First-principles data

1. LiAcRh4 in P-6m2: r2SCAN D_calc 10.23 g cm⁻³, cohesive energy 4.84 eV/atom, density of states at the Fermi level 0.924 per eV per atom
2. hexagonal boron nitride doped with carbon at the B(0,1) and N(-1,-1) sites under an applied strain of (−0.5, −0.5)%: ΔSCF with r²SCAN triplet level above the ground state 1.90 eV
3. trigonal lanthanum fluoride: HSE06 calculated lowest direct bandgap 9.83 eV [experimental value: band gap = 9.7 eV]
4. MoC on 2.1 nm HfO2 and 0.7 nm SiO2, oxygen plane with 3 vacant, contact plane with 4 vacant, second plane with 3 N: PBE work of separation per unit area 7.51 J m-2
5. Br1 O1 Tl3 in P6_3/mmc, No. 194: HSE06+D3 calculated lowest direct bandgap 1.78 eV, D_calc 9.07 g cm⁻³, decomposition energy (negative if stable) 13 meV per atom
6. Si: the Si(001) surface with 1 F, 1 Si and 1 H added, structure 58873f: PBEsol energy difference ΔE with respect to the starting configuration -1.56 eV
7. B-doped diamond (C) with N_B = 10^20.38 cm⁻³ and T_growth = 1700 °C: HSE (25% exact exchange, 33% in cubic BN) defect energies in mass action (remark: in holes, at the solubility limit) log10 of the doping limit in cm⁻³ 18.43
8. indium(I) chloride (InCl) in Fm-3m, No. 225: r²SCAN+rVV10 average volume per atom 32 Å³/atom [experimental value: InCl (P213): volume = 29.56 Å³/atom (diffraction)]
9. zinc indium sulfide (ZnIn2S4) in P3m1, No. 156: r²SCAN+rVV10 magnetic moment per atom 0.0 μB/atom
10. 4H-SiC, doped with 10^18.4 cm⁻³ Al, grown at 1650 °C with anion share 1: r²SCAN (remark: an upper limit) base-10 logarithm of the compensating charge per cubic centimeter 12
11. Ba1 Be1 S2 in P2_1/c, No. 14: r²SCAN+rVV10 average volume per atom 23 Å³/atom
12. Co1 Si3 Th2 (101) in Imm2, No. 44, no spin: r²SCAN+rVV10 surface energy σ 1.8 J m-2